Computed values

silicon tetrafluoride in No. 15, -1% biaxial strain in the (001) plane
functional: rVV10
remark: doubtful
directionally averaged hole effective mass (harmonic mean): 6.978 mₑ

Na3AuTe2 in I4132
functional: DFT-PBEsol
conduction-band effective mass: 0.25 mₑ

calcium zinc oxide CaZn2O3 in No. 156, at 3 GPa
functional: GLLB-SC
remark: doubtful
directionally averaged hole effective mass (harmonic mean): 1.415 mₑ

Al5As2GaP4 in No. 8, +1% biaxial strain in the (001) plane
functional: DFT-PBEsol
atomic volume: 21.4 Å³/atom

LaCdPS in R-3m
functional: DFT-HSE06
calculated energy band gap: 1.46 eV

intermetallic NbCd3 in No. 221
functional: WC
atomic volume: 19.0 Å³/atom
observed: volume = 18.72 Å³/atom (diffraction)

S3SeSnV in No. 6
functional: r²SCAN+rVV10
mass density: 4.415 g/cm^3
mean NN distance: 2.441 Å
a-axis length: 5.847 Å
b: 3.512 Å
lattice parameter c: 6.315 Å
lattice parameter β (conventional cell): 90.57 degrees

zirconium platinum silicide Zr3Pt2Si4 in No. 12
functional: BLYP
electronic density of states near the Fermi level (within about 0.2 eV): 0.306 states/eV per atom